First-principles data

Calculations on N2NbTa (P-3m1) (under biaxial strain of +1.5% in the (11-20) plane, other dimensions fixed) with r2SCAN yield a mean nearest-neighbor separation of 2.244 Å, a shortest Nb nearest-neighbour distance of 2.282 Å and a d_max from Nb to its first coordination shell of 2.288 Å.
Calculations on BPt4U (P6/mmm) (under biaxial strain of +1% in the (11-20) plane) with LDA yield a V/N of 15.7 Å^3/atom.
With r2SCAN+D3(BJ), we obtain for Cd3Bi2S2Cl8 (C2/m) a formation energy from the elements of -1.09 eV/atom.
With r2SCAN+D3(BJ), we obtain for CH7N7O4 (Pc) (under biaxial strain of +2.4% in the (001) plane) (remark: doubtful) a hole conductivity effective mass (directional harmonic mean) of 4.862 m0.
With r2SCAN, we obtain for Hg2NiPd (P4/mmm) a D_calc of 14.19 g/cm^3, a mean nearest-neighbor separation of 2.811 Å, a cell parameter a of 4.233 Å, a unit-cell edge length c of 3.699 Å and a mean distance d_avg of the 12 nearest atoms from the Ni site of 2.872 Å.
With PBEsol, we obtain for AgF4Pt (C2/m) a formation energy from the elements of -1.04 eV/atom.
Calculations on C8H4As2 (P21/c) (P = 2 GPa) with r2SCAN+D3(BJ) yield a me* of 0.75 m0.
With r2SCAN, we obtain for CsNa2P (Pmmn) a V/N of 31.8 Å^3/atom.
Calculations on AuIS2 (C2221) with PET-OMat-S+D3(BJ) (machine-learned potential) yield a V/N of 28.1 Å^3/atom.
With r2SCAN, we obtain for Ba4AgAuO6 (Cmcm) (at 10 GPa) a V/N of 16.5 Å^3/atom. In the lab, Ba4AgAuO6 (Cmcm) at ambient pressure shows a volume of 18.22 Å³/atom (diffraction).
Calculations on BaGdGe2 (Cmcm) with HSE12s yield a total magnetic moment per atom of 1.96 Bohr magnetons per atom.
With PET-OMat-S (machine-learned potential), we obtain for SrMg2Au2Al2 (R-3m) an isotropic shear modulus μ (Hill approximation) of 24.60 GPa, an aggregate Young's modulus Y (VRH) of 63.54 GPa, an elastic constant C11 of 112.6 GPa, an elastic constant C12 of 50.64 GPa, an elastic constant C13 of 25.69 GPa and an elastic constant C33 of 60.43 GPa.
Calculations on Ir6MoNb (P-6m2) (uniaxially strained by +1.6% along [1-100]) with revTPSS (remark: doubtful: the average over energy may be far from the value at the Fermi level itself, and can even change the other way) yield a density of states within about 0.2 eV of the Fermi energy of 0.491 states/eV per atom.
Calculations on Al2C2Mo (P-6m2) with r2SCAN yield a V/N of 11.8 Å^3/atom.
Calculations on Cd3SSe3Sn (Cm) with r2SCAN yield a density of states within about 0.2 eV of the Fermi energy of 0.068 states/eV per atom.
Calculations on TaC2 (P6/mmm) (on the lattice of TaB2) with SCAN yield a density of states within about 0.2 eV of the Fermi energy of 0.450 states/eV per atom and an average Fermi velocity of 8.436 10⁵ m/s.
With r2SCAN, we obtain for ZnV2O4 (I41/amd) a density of states within about 0.4 eV of the Fermi energy of 0.454 states/eV per atom and a max. atomic spin moment ms of 1.730 μ_B. When ZnV2O4 (I41/amd) is measured, the ordered moment is 0.65 μB (for V, 1.8 K, neutron powder diffraction).
With LDA, we obtain for AlGa2N2P (Imm2) (under biaxial strain of +0.5% in the (010) plane) a ΔE vs. the undeformed cell of 0.562 meV atom⁻¹ and a mean in-plane stress σ∥ (positive = tensile) of 1.516 GPa.
Calculations on IrSnTe4 (P2/m) with r2SCAN+D3(BJ) yield a density of states within about 0.2 eV of the Fermi energy of 0.328 states/eV per atom.
Calculations on AgCa2Ga4Pd3 (P-4m2) (under biaxial strain of +1% in the (001) plane, other dimensions fixed) with r2SCAN yield a mean nearest-neighbor separation of 2.682 Å, a shortest Ga nearest-neighbour distance of 2.514 Å and a d_max from Ga to its first coordination shell of 2.588 Å.
Calculations on Sr3SiO (Pnma) with r2SCAN yield a d_max from Sr to its first coordination shell of 2.564 Å.
Calculations on Co3Fe2Ni4 (C2/m) with PBEsol yield a V/N of 10.6 Å^3/atom.
With PBEsol, we obtain for LiCoN (Pmn21) (+4.5% biaxial strain in the (010) plane) a density of states within about 0.2 eV of the Fermi energy of 0.587 states/eV per atom, a ΔE vs. the undeformed cell of 21.70 meV atom⁻¹ and a mean in-plane stress σ∥ (positive = tensile) of 7.682 GPa.
With MACE-MPA-0 (machine-learned potential), we obtain for FeOs3Ta12 (I4/mmm) a lowest q = 0 optical phonon frequency ν_opt (minus sign if imaginary) of 102.4 cm-1.